First-principles data

According to PET-OMat-S (machine-learned potential), AlBSb2 in P3m1 has a mean atomic volume of 24.1 Å³ per atom.
At the PET-OMat-S (machine-learned potential) level, Fe4TeSeO12 in Cmmm shows a mean atomic volume of 10.8 Å³ per atom.
According to MACE-MPA-0 (machine-learned potential), TiSiO4 in Pmn21 has a mean atomic volume of 9.3 Å³ per atom.
According to DFT-PBE, PdAuSn8 in C222 has a mean atomic volume of 26.0 Å³ per atom.
According to PET-OMAD-S (machine-learned potential), Ta2NbSbO10 in Pm (+1% uniaxial strain along [100]) has a mean atomic volume of 13.9 Å³ per atom.
At the DFT (LDA) level, Al3PAsSb in P3m1 shows a mean atomic volume of 23.4 Å³ per atom.
At the MACE-MPA-0+D3(BJ) (machine-learned potential) level, alpha-TiNBr shows a mean atomic volume of 18.0 Å³ per atom. When TiNBr (Pmmn) is measured, the volume is 18.26 Å³/atom (diffraction).
According to DFT (LDA), zinc blende GaAs (under biaxial strain of +2.4% in the (110) plane) has a mean atomic volume of 23.1 Å³ per atom. As measured, unstrained GaAs (F-43m) has a volume of 22.59 Å³/atom (diffraction).
At the GFN1-xTB (tight binding) level, In3GaN4 in P63mc shows a mean atomic volume of 16.1 Å³ per atom.
According to vdW-DF-C09, ZrSnSe4 in P-3m1 has a mean atomic volume of 25.4 Å³ per atom.
According to DFT-PBE, AlNbO4 in Cmmm (uniaxial strain ε = +3% along [001]) has a mean atomic volume of 10.7 Å³ per atom.
According to rVV10, Sn2V2Te5 in P-3m1 has a mean atomic volume of 29.5 Å³ per atom.
According to DFT (r2SCAN), PdNiSi2 in Pmn21 has a mean atomic volume of 13.4 Å³ per atom.
According to revPBE, CuGaSeTe in I212121 (under biaxial strain of +3% in the (001) plane) has a mean atomic volume of 27.3 Å³ per atom.
According to PET-OMAD-S (machine-learned potential), PtCu5Al2 in R-3m has a mean atomic volume of 12.5 Å³ per atom.
According to DFT (r2SCAN), Co2NiSi6 in P-3m1 has a mean atomic volume of 12.6 Å³ per atom.
According to PBE+U, Rb2KFeF5 in P4/mbm has a mean atomic volume of 20.5 Å³ per atom.
According to rev-vdW-DF2, Ga2PBr in R3m has a mean atomic volume of 26.5 Å³ per atom.
At the DFT-PBE level, Co3NiSi8 in R-3m (under biaxial strain of +3% in the (0001) plane) shows a mean atomic volume of 13.4 Å³ per atom.
According to PET-OMat-S (machine-learned potential), L12 Fe3Ga (uniaxial strain ε = -1.5% along [001]) has a mean atomic volume of 12.2 Å³ per atom. Measurements on unstrained Fe3Ga (Pm-3m) find a volume of 12.67 Å³/atom (diffraction).
At the EAM (force field) level, γ-TiCu in P4/nmm (uniaxial strain ε = +0.75% along [110]) shows a mean atomic volume of 14.9 Å³ per atom. Experimentally, unstrained TiCu (P4/nmm) has a volume of 14.22 Å³/atom (diffraction).
At the DFT-PBE level, Pb2Rh2O5 in P4/mmm shows a mean atomic volume of 14.1 Å³ per atom.
According to SevenNet-0+D3(BJ) (machine-learned potential), Sn2GeSiO8 in Pm (-0.75% biaxial strain in the (001) plane) has a mean atomic volume of 10.5 Å³ per atom.
According to DFT-PBE, KCr2As2 in I4/mmm has a mean atomic volume of 23.1 Å³ per atom.
According to PET-OMat-S (machine-learned potential), FeNiB2 in Amm2 has a mean atomic volume of 8.0 Å³ per atom.
At the SevenNet-l3i5 (machine-learned potential) level, L21 AuAgZn2 (under biaxial strain of +1.6% in the (001) plane) shows a mean atomic volume of 16.2 Å³ per atom. As measured, unstrained AuAgZn2 (Fm-3m) has a volume of 15.60 Å³/atom (diffraction).
At the DFT (r2SCAN) level, NbSi5C6 in P3m1 (under biaxial strain of -1.6% in the (0001) plane) shows a mean atomic volume of 10.7 Å³ per atom.
At the MACE-MPA-0 (machine-learned potential) level, Pd4Ni4Ge3Si5 in Pm shows a mean atomic volume of 14.0 Å³ per atom.
At the DFT-PBEsol level, CoNi3Ge4 in Pm (under biaxial strain of -2.4% in the (001) plane) shows a mean atomic volume of 12.7 Å³ per atom.
According to DFT-PBEsol, ZrTa2Nb3N6 in C2/m (at 4 GPa) has a mean atomic volume of 10.6 Å³ per atom.
At the DFT (r2SCAN) level, In6SbAs5 in P3m1 shows a mean atomic volume of 29.6 Å³ per atom.
At the DFT (LDA) level, In6GeS in P-6m2 shows a mean atomic volume of 28.8 Å³ per atom.